Formula  Symmetry  System  Theory  Result  observed
YNiCoO4  P-1  -  r²SCAN+U  density ρ 5.68 g/cm³; E_hull (compound itself excluded from the hull) 71 meV atom⁻¹  -
BaWF8  P4_2/mbc  -  r²SCAN  density ρ 6.00 g/cm³; E_hull (compound itself excluded from the hull) -38 meV atom⁻¹; E_coh per atom 5.02 eV/atom  -
BP  P63mc  -  r²SCAN  density ρ 2.97 g/cm³; E_hull (compound itself excluded from the hull) -293 meV atom⁻¹; E_coh per atom 5.27 eV/atom  BP (F-43m): cohesive energy = 5.14 eV per atom (with the zero-point energy taken out); BP (diamond-like, F-43m): density = 2.966 g/cm³
Ag4RuO5  P2/c  -  r²SCAN  density ρ 7.25 g/cm³; E_hull (compound itself excluded from the hull) 27 meV atom⁻¹; E_coh per atom 3.65 eV/atom  -
Li2Ni5MnO8  P4_122  -  r²SCANh  density ρ 5.80 g/cm³; E_hull (compound itself excluded from the hull) 33 meV atom⁻¹  -
Li3RuO4  P2/c  -  r²SCAN  density ρ 4.35 g/cm³; E_hull (compound itself excluded from the hull) -23 meV atom⁻¹; E_coh per atom 4.61 eV/atom  -
Fe2SeS2  P-1  -  r²SCAN+rVV10  density ρ 4.99 g/cm³; E_hull (compound itself excluded from the hull) 43 meV atom⁻¹; E_coh per atom 4.20 eV/atom; N(EF) 0.17 per eV per atom  -
Ga3S7  Cc  -  r²SCAN+rVV10  density ρ 3.09 g/cm³; E_hull (compound itself excluded from the hull) 74 meV atom⁻¹; E_coh per atom 3.60 eV/atom  -
TiPtCu2  P2_1/m  -  r²SCAN  density ρ 11.29 g/cm³; E_hull (compound itself excluded from the hull) -7 meV atom⁻¹; E_coh per atom 5.06 eV/atom; N(EF) 0.33 per eV per atom  -
ScAlSe3  C2/m  -  r²SCAN+rVV10  density ρ 4.09 g/cm³; E_coh per atom 4.67 eV/atom  -
Mg2ZrAu  R-3  -  r²SCAN  density ρ 6.80 g/cm³; E_hull (compound itself excluded from the hull) 89 meV atom⁻¹; E_coh per atom 3.46 eV/atom; N(EF) 0.43 per eV per atom  -
PtGeF8  Pc  ISPIN = 1  r²SCAN+rVV10  density ρ 5.85 g/cm³; E_coh per atom 3.74 eV/atom  -
FeSi3  Imma  -  r²SCAN  density ρ 4.38 g/cm³; E_hull (compound itself excluded from the hull) 82 meV atom⁻¹; E_coh per atom 4.80 eV/atom; N(EF) 0.28 per eV per atom  -
orthorhombic lead tetroxide  Pbam  -  r²SCAN+rVV10  density ρ 8.99 g/cm³; E_hull (compound itself excluded from the hull) -12 meV atom⁻¹; E_coh per atom 4.16 eV/atom  Pb3O4 (P42/mbc): density = 9070 kg/m³ (293 K); Pb3O4 (tetragonal, P42/mbc): cohesive energy = 3.3927 eV per atom (0 K)
Th3IrO4H5  P4/mmm  -  r²SCAN+rVV10  density ρ 10.87 g/cm³; E_coh per atom 6.03 eV/atom; N(EF) 0.019 per eV per atom  -
hexagonal nickel(II) selenide  P6_3/mmc  -  r²SCAN+rVV10  density ρ 7.19 g/cm³; E_hull (compound itself excluded from the hull) -17 meV atom⁻¹; E_coh per atom 4.17 eV/atom  density = 7.2 g/cm³ (hexagonal, 298 K); NiSe (phase not stated): cohesive energy = 728 kJ/mol (heats of formation)